Simulation summary

Formula, Symmetry, System, Functional, Atomic volume [Å3/atom], experiment
Hf4PdGe8, Pmm2, at 5 GPa, PET-OMat-S (machine-learned potential), 17.3, -
Zn2HfSnO6, R3, -0.8% biaxial strain in the (10-10) plane, PBE, 11.7, -
AlFeLa₂O₆, P4/mmm, -, PBE, 11.3, -
kagome LuMn6Sn6, P6/mmm, -, PBEsol, 16.8, -
SrSn2As2, R-3m, +1.6% biaxial strain in the (0001) plane, MACE-MPA-0 (machine-learned potential), 28.9, unstrained SrSn2As2 (R-3m): volume 27.27 Å³/atom (diffraction)
CdCr₆Ge, Pm-3, -, PBEsol, 12.4, -
hcp Ir, P63/mmc, -, GFN1-xTB (tight binding), 15.4, Ir (Fm-3m): volume 14.15 Å³/atom (diffraction)
AlAs₃Ga₂, Imm2, -, GFN1-xTB (tight binding), 23.2, -
Y2GaN3, I4/mmm, -, PET-OMat-S (machine-learned potential), 13.5, -
Co₄NbTi, F-43m, -, PBE, 12.5, -
Co₃F₁₂K₂Ti, R-3m, -, PBE+U, 16.3, -
PtS, P42/mmc, +0.75% biaxial strain in the (001) plane, PBE, 19.2, unstrained PtS (P42/mmc): volume 18.36 Å³/atom (diffraction)